First-principles data

* Cu2Co2NiTa (#44): r2SCAN+rVV10 cell volume per atom 11.9 Å^3/atom
* GaAl2InAs2Sb2 (#6), (010)-plane biaxial strain: +1.5%: HISS+SOC calculated energy gap 0.82 eV
* Cs2TeO4 (#139): DFT-PBEsol ΔEf -1.38 eV per atom
* AlLaLi2O4 (#121), (110)-plane biaxial strain: +0.8%: DFT (LDA) E(ε) − E(0) 0.710 meV atom⁻¹, mean in-plane normal stress in the tension-positive convention 1.498 GPa
* VTa4HfC6 (P-3m1): MS-PBEl electronic density of states near the Fermi level (within about 0.4 eV) 0.340 states/eV per atom
* zinc blende HgSe (#216): PET-OMat-S (machine-learned potential) cell volume per atom 30.8 Å^3/atom; vs experimental value: volume 28.07 Å³/atom (diffraction)
* MgCrO4 (P21/c): DFT-PBEsol calculated Eg (direct) 2.829 eV
* MoTiSi3C5 (#156), (0001)-plane biaxial strain: -1%: DFT-PBEsol cell volume per atom 11.1 Å^3/atom
* gamma′-GaSe (#166): DFT (LDA) cell volume per atom 23.6 Å^3/atom; vs experimental value: GaSe (P63/mmc): volume 24.24 Å³/atom (diffraction)
* In2Al2NSb3 (Amm2): rSCAN (remark: doubtful: the gap is so narrow that the bands may be crossed or inverted) calculated energy gap 0.10 eV
* Zr2Sc2O7 (#227): MACE-MPA-0 (machine-learned potential) bulk modulus K 160 GPa
* AlGa3As2Sb2 (#156), (11-20)-plane biaxial strain: -1%: optPBE-vdW E(ε) − E(0) 1.839 meV atom⁻¹, mean in-plane normal stress in the tension-positive convention -1.056 GPa
* LiInRuH6 (P312): DFT (LDA) hole effective mass (harmonic mean over directions) 1.250 m_0, stiffness matrix element C11 151.5 GPa, stiffness matrix element C12 83.55 GPa, stiffness matrix element C13 8.89 GPa, stiffness matrix element C33 54.80 GPa
* ZnSnSe2 (#160): r2SCAN0 calculated Eg (direct) 1.710 eV
* LaYV2O8 (I-4m2): hybrid DFT (HSE06) cell volume per atom 14.2 Å^3/atom
* Ga2In2S2TeSe (#6): DFT-PBEsol calculated energy gap 0.97 eV
* Zn2ScSbS3O3 (#1): DFT-PBEsol polycrystalline shear wave velocity 2.834 km/s, Debye temperature from elastic constants 379.9 K
* MnCr2 (#63), (010)-plane biaxial strain: -1.6%: DFT-PBEsol wavenumber of the lowest-lying optical phonon at the Brillouin zone centre (negative if imaginary) 139.2 cm⁻¹
* Nb2H (C2/m): r2SCAN+SOC electronic density of states near the Fermi level (within about 0.2 eV) 0.554 states/eV per atom, Fermi-surface average of vF 5.107 10⁵ m/s
* WBaO3 (#221): DFT-PBEsol ΔEf -2.48 eV per atom
* GaRhEu (#129): DFT-PBEsol cell volume per atom 21.0 Å^3/atom
* AlZnBO4 (#82), (001)-plane biaxial strain: +0.8%: DFT (r2SCAN) cell volume per atom 10.2 Å^3/atom
* Pd2CaAsP3 (#44): PET-MAD-S 1.6 (machine-learned potential) ΔEf -0.55 eV per atom
* Pt6CaB2 (#191): DFT-PBEsol electronic density of states near the Fermi level (within about 0.2 eV) 0.288 states/eV per atom, polycrystalline shear modulus in the Voigt-Reuss-Hill approximation 43.70 GPa, E_VRH 121.6 GPa, stiffness matrix element C11 279.3 GPa, stiffness matrix element C12 145.5 GPa, stiffness matrix element C13 104.3 GPa
* AgYSe2 (#5): EV93 average high-frequency dielectric constant 7.868, orientationally averaged refractive index in the long-wavelength limit 2.805
* VW2Al3 (#123), constrained to the Ta3W2V lattice: DFT (LDA) calculated energy gap 0.00 eV
* In2Pt4CdMgBa2 (#21): SevenNet-0 (machine-learned potential) polycrystalline shear wave velocity 1.258 km/s, Debye temperature from elastic constants 146.2 K
* Sn2Rh3Sr (#183), constrained to the CaRh3Sn2 lattice: DFT (LDA) electronic density of states near the Fermi level (within about 0.2 eV) 0.531 states/eV per atom
* TiAgNaF6 (#149): DFT-PBEsol polycrystalline shear modulus in the Voigt-Reuss-Hill approximation 9.14 GPa, E_VRH 24.69 GPa, stiffness matrix element C11 49.74 GPa, stiffness matrix element C12 31.34 GPa, stiffness matrix element C13 16.87 GPa
* Al3In4Sb7 (#160): DFT (r2SCAN) ΔEf -0.24 eV per atom
* Be2CdZn2S5 (R3m), on the lattice of Be2CdZn2Se5: DD-r2SCANH calculated Eg (direct) 3.401 eV
* BiIn2AgS2 (#119): PET-MAD-S 1.6 (machine-learned potential) cell volume per atom 28.8 Å^3/atom